Simulation summary

Formula & Symmetry & System & measured & Method & Atomic volume [Å³ per atom] \\
\hline
Ag4TiTe4 & I-42m & -1.5% biaxial strain in the (110) plane & - & DFT-r2SCAN & 29 \\
half-Heusler TaPtGa & - & - & - & DFT-PBEsol & 18 \\
SnGe₂STe₂ & No. 156 & external pressure of 2 GPa & - & DFT-PBEsol & 24 \\
Ti2Nb2C3N & Cmmm & - & - & DFT-r2SCAN & 11 \\
PtAg5 & P4/mmm & - & - & DFT-PBEsol & 16 \\
D022 VPt₃ & - & under biaxial strain of +2% in the (100) plane & unstrained VPt3 (I4/mmm): volume = 14.58 Å³/atom (diffraction) & DFT-HSE06 & 15 \\
K₂MgZnAs₂ & No. 115 & - & - & MS2 & 25 \\
ordered VTe₀.₅Se₁.₅ & No. 164 & - & - & r²SCAN+D3(BJ) & 22 \\
AuCuInGaTe₃Se & No. 1 & - & - & DFT-r2SCAN & 29 \\
Pt5SnP & P4/mmm & - & - & DFT-HSE06 & 16 \\
ordered Hf₀.₅Ti₀.₅Se₂ & No. 10 & external pressure of 2 GPa & - & rVV10 & 23 \\
V₂W & No. 139 & - & - & DFT-HSE06 & 14 \\